Computed values

## trigonal Se (P3221), +2.4% biaxial strain in the (11-20) plane
PBE+D3(BJ) results
unit-cell parameter a: 4.111 angstrom
lattice parameter c: 5.259 angstrom
calculated density: 5.235 g/cm³
average distance from each atom to its closest neighbor: 2.447 angstrom
minimum first-shell distance around Se: 2.442 angstrom
largest Se–ligand distance in the first coordination shell: 2.456 angstrom
experiment: unstrained Se (gray hexagonal, P3121): a = 4.366, c = 4.954 Å; unstrained Se (hexagonal, P3121): density 4.808 g/cm³ (299 K)

## NaLi₅P₂ (No. 156), biaxial ε∥ = -1%, (0001) plane
HSE06@PBE results
calculated direct band gap: 2.356 eV

## Ta₂NbCN₂ (No. 6)
WC results
near-Fermi-level density of states (DOS, window half-width ≈ 0.2 eV): 0.225 states/eV per atom

## LaP5 (P21/m), +0.75% biaxial strain in the (001) plane
MACE-MPA-0+D3(BJ) (machine-learned potential) results
remark: doubtful: it relaxed to a cell whose proportions differ from the given one's by over 8%
elastic strain energy: 0.879 meV atom⁻¹
direction-averaged in-plane stress σip (positive for tension): 0.977 GPa

## ThBi₂ (No. 129), at 4 GPa
r2SCAN results
lowest ω_opt(Γ) (< 0 if imaginary): 43.56 cm^-1

## paraelectric lithium niobate, at 3 GPa
HSE06@PBE results
calculated direct band gap: 4.647 eV
experiment: LiNbO3 (R3c) at ambient pressure: smallest direct gap 4.3 eV (single crystal, 298 K, direct transition)

## VNbCP (No. 187)
MS2 results
remark: doubtful: the k-mesh, or the interpolation on it, may be too coarse
near-Fermi-level density of states (DOS, window half-width ≈ 0.2 eV): 0.362 states/eV per atom

## AuIn2 (Fm-3m)
r2SCAN results
near-Fermi-level density of states (DOS, window half-width ≈ 0.2 eV): 0.335 states/eV per atom
average Fermi velocity: 11.98 10⁵ m/s

## Pt₄AlTlP₃I₃ (No. 156), uniaxially strained by -4.5% along [0001]
PBE results
remark: doubtful: it relaxed to a cell whose proportions differ from the given one's by over 8%
atomic volume: 23.3 Å3/atom

## Sn2Pt2S7Se (P3m1), -0.75% biaxial strain in the (0001) plane
HSE06@PBE results
remark: doubtful: the step to a band edge, which was taken from another method's bands, may not hold here
calculated band gap: 1.17 eV

## In₄Ga₄Se₆TeS (No. 38), uniaxially strained by +1% along [010]
PBE results
atomic volume: 27.3 Å3/atom

## CdZnSn4O10 (Amm2)
r2SCAN results
calculated density: 6.172 g/cm³
average distance from each atom to its closest neighbor: 2.030 angstrom
unit-cell parameter a: 10.54 angstrom
cell length b: 3.938 angstrom
lattice parameter c: 10.53 angstrom
average nearest-neighbor distance at the 6-coordinate Cd site: 2.298 angstrom

## NaIF₂ (No. 166)
PET-MAD-S 1.6 (machine-learned potential) results
atomic volume: 24.9 Å3/atom

## Mo₂P (dimolybdenum phosphide) (No. 141)
revPBE results
calculated band gap: 0.00 eV

## GeSi₅ (No. 44), at 6 GPa
r2SCAN results
calculated direct band gap: 1.162 eV

## m-zirconia
PBE0@PBE results
calculated direct band gap: 6.386 eV
experiment: smallest direct gap 5.3 eV (monoclinic, electron energy loss spectroscopy)

## MgAl (No. 166), uniaxially strained by +1.5% along [11̄00]
PBE results
atomic volume: 19.9 Å3/atom

## Sb₂S₃ (antimony trisulfide) (No. 166)
PBE+D3(BJ) results
atomic volume: 23.6 Å3/atom
experiment: Sb2S3 (Pnma): volume 24.25 Å³/atom (173 K, diffraction)

## NaScO₂ (No. 141)
rVV10 results
calculated band gap: 3.52 eV

## tetragonal magnesium orthotitanate, biaxial ε∥ = -3%, (001) plane
LDA results
conduction-band effective mass: 2.97 m_0

## GeSb (germanium antimonide) (No. 225)
PBEsol results
calculated band gap: 0.00 eV

## LaScO₃ (lanthanum scandate) (No. 156)
SevenNet-l3i5 (machine-learned potential) results
atomic volume: 14.2 Å3/atom
experiment: LaScO3 (Pnma): volume 13.31 Å³/atom (diffraction)

## Al2PAs (P3m1), -1% biaxial strain in the (0001) plane
r2SCAN results
εs: 9.8

## As₃Sb (No. 6)
PBEsol results
atomic volume: 23.3 Å3/atom